hexagonal Pt$_{6}$Au$_{5}$Zn [P$\bar{6}$m2, hexagonal] (ε$_{biax}$ = +1.6% in the (10$\bar{1}$0) plane, all other strains zero) was studied in PW91, where its density of states within about 0.4 eV of the Fermi level equals 0.530 states/eV per atom.

A two-dimensional structure of MoSSe was studied in HSE06, where its theoretical smallest direct gap equals 2.193 eV.

Within SevenNet-l3i5 (machine-learned potential), hexagonal tungsten monocarbide [P$\bar{6}$m2, hexagonal] is found to have a volume of 11 Å³/atom. When it is measured, the volume is 10.38 Å³/atom (diffraction).

Within CHGNet 0.3.0 (machine-learned potential), tetragonal La$_{2}$WO$_{6}$ [I$\bar{4}$2m, tetragonal] (ε$_{biax}$ = +1% in the (001) plane) is found to have an energy relative to the unstrained cell of 1.124 meV/atom and a mean in-plane stress, positive in tension of 1.036 GPa.

Within PET-MAD-S 1.6 (machine-learned potential), cubic ScAl$_{3}$N$_{4}$ [P$\bar{4}$3m, cubic] is found to have an energy of formation of -1.6 eV/atom.

tetragonal Pb$_{3}$Sn$_{2}$Se$_{2}$Te$_{3}$ [I4mm, tetragonal] ([110] axis strained uniaxially by +1.5%) was studied in PBE, where its mean transverse strain equals -0.150 %.

Within PBE, a two-dimensional structure of Y$_{3}$Se$_{4}$ is found to have an energy of formation of -1.8 eV/atom.

Within r2SCAN+rVV10, trigonal WMoSTe$_{3}$ [P3m1, trigonal] (remark: doubtful: it includes the strain energy of another functional's geometry) is found to have an energy of formation of -0.4 eV/atom.